Simulation summary

r²SCAN predicts that La2Pd6Al (space group R-3m) has a V/N of 19.1 Å³ per atom.
r2SCAN+rVV10 predicts that C32H22F2N6NiS4 (space group P-1) has a V/N of 10.9 Å³ per atom.
r²SCAN gives AgGa₄ (space group No. 74) a V/N of 17.7 Å³ per atom.
r²SCAN gives ZnB₂S₄O₁₆ (space group No. 14) a V/N of 11.8 Å³ per atom.
r²SCAN predicts that ScZrCSe (space group No. 187) has a V/N of 16.4 Å³ per atom.
r²SCAN predicts that CsNp₂F₈ (space group No. 12) has a V/N of 16.6 Å³ per atom.
r²SCAN gives Ni3AuGa2 (space group P4/mmm) a V/N of 12.6 Å³ per atom.
r²SCAN predicts that LaYNi2Si4 (space group Amm2) has a V/N of 17.1 Å³ per atom.
r²SCAN predicts that TaCoPd2 (space group Amm2) has a V/N of 14.3 Å³ per atom.
r²SCAN predicts that SrAuGa2Al (space group Imm2) has a V/N of 21.0 Å³ per atom.
r2SCAN+rVV10 predicts that NaNdSeS (space group No. 160) has a V/N of 25.4 Å³ per atom.
r²SCAN predicts that Cu6InO8Cl (space group Fm-3m) has a V/N of 11.8 Å³ per atom.
r²SCAN gives CaLa₂Ag₃ (space group No. 123) a V/N of 26.9 Å³ per atom.
r2SCAN+rVV10 predicts that RbIn₃S₅ (space group No. 10) has a V/N of 24.5 Å³ per atom.
r²SCAN gives Sc₃NiIr₂Sn₃ (space group No. 189) a V/N of 18.1 Å³ per atom.
r2SCAN+rVV10 predicts that TcOI2 (space group Immm) has a V/N of 24.9 Å³ per atom.
r2SCAN+rVV10 gives ordered BiSb₀.₅As₀.₅ (space group No. 160) a V/N of 31.9 Å³ per atom.
r²SCAN gives Ti3Nb2Ga2 (space group R-3m) a V/N of 16.6 Å³ per atom.
r2SCAN+rVV10 predicts that FrRb₂At₃ (space group No. 164) has a V/N of 55.6 Å³ per atom.
r²SCAN predicts that YNb(PO₄)₂(SO₄) (space group No. 9) has a V/N of 15.5 Å³ per atom.
r2SCAN+U predicts that KCaPuF₆ (space group No. 163) has a V/N of 18.8 Å³ per atom.
r²SCAN predicts that Y₂Ru₃Ga₄ (space group No. 69) has a V/N of 18.0 Å³ per atom.
r²SCAN predicts that SmPd₃S₄ (space group No. 223) has a V/N of 18.9 Å³ per atom.
r²SCAN gives AlPO₄ (space group No. 4) a V/N of 15.3 Å³ per atom. In the lab, AlPO4 (P3121) shows a volume of 12.89 Å³/atom (diffraction).